{"compound": "ordered ZnS0.25Se0.75", "space_group": "P3m1, #156", "system": "under 4.5 GPa", "method": "TPSS", "calculated band gap [eV]": 1.76}
{"compound": "Mg3Hf3Cu3Zn2In", "space_group": "Imm2", "method": "HSE06", "calculated band gap [eV]": 0.00}
{"compound": "VFe4AlSi2", "space_group": "R-3m", "method": "LDA", "calculated band gap [eV]": 0.26}
{"compound": "MgZn3S4", "space_group": "P-4m2", "method": "PBE0", "calculated band gap [eV]": 4.28, "observed": "Zn0.75Mg0.25S (alloy, P63mc): band gap = 3.95 eV (film, 300 K, optical transmission)"}
{"compound": "FrCs3Br4Cl4", "space_group": "Amm2, #38", "method": "PBEsol", "calculated band gap [eV]": 2.56}
{"compound": "BeZnSe2", "space_group": "P3m1, #156", "system": "-3% uniaxial strain parallel to [0001]", "method": "HSE06", "calculated band gap [eV]": 3.59}
{"compound": "In2Ga3P3As2", "space_group": "R3m, #160", "system": "+0.5% isotropic strain within the (11-20) plane", "method": "HSE03", "calculated band gap [eV]": 0.68}
{"compound": "Ti2Ru3Sn", "space_group": "P-3m1, #164", "method": "PBEsol", "calculated band gap [eV]": 0.29}
{"compound": "Ga3Al2N3Sb2", "space_group": "R3m", "method": "HISS", "calculated band gap [eV]": 0.00}
{"compound": "MgCdHgS3", "space_group": "Cm, #8", "method": "HSE06", "calculated band gap [eV]": 2.13}
{"compound": "ordered SrSe0.5Te0.5", "space_group": "P4/nmm, #129", "method": "TM", "calculated band gap [eV]": 2.01}
{"compound": "RbLi2Bi", "space_group": "R3m, #160", "method": "r2SCAN", "calculated band gap [eV]": 0.30}